{"formula": "BaMnPAs", "sg": "I4/mmm", "xc": "TPSS", "net magnetization [μB/atom]": 0.00}
{"formula": "TlP", "sg": "Pm-3m", "xc": "DFT (PBEsol)", "enthalpy of formation [eV/atom]": 0.52}
{"formula": "AuCl", "case": "2D sheet", "xc": "PBE+D3", "CBM effective mass [m0]": 2.57}
{"formula": "trigonal Te", "sg": "P3221", "xc": "WC", "average volume per atom [Å³ per atom]": 31.9, "observed": "volume = 33.77 Å³/atom (diffraction)"}
{"formula": "wurtzite AlSb", "sg": "P63mc", "case": "(0001) plane strained biaxially by +2.4%", "xc": "HSE06@PBE", "calculated lowest direct bandgap [eV]": 1.111, "observed": "unstrained AlSb (zincblende, F-43m): smallest direct gap = 2.22 eV (298 K, electroreflectance)"}
{"formula": "Ga4Cl7", "sg": "R-3m", "case": "pressure: 6 GPa", "xc": "rev-vdW-DF2", "hole conductivity effective mass (directional harmonic mean) [m0]": 1.784}
{"formula": "HfZrSiGeO8", "sg": "I-4m2", "xc": "DFT (PBEsol)", "hole conductivity effective mass (directional harmonic mean) [m0]": 2.672}
{"formula": "L10 NiCu", "sg": "P4/mmm", "xc": "DFT (PBE)", "avg. Fermi velocity vF [10⁵ m/s]": 2.725}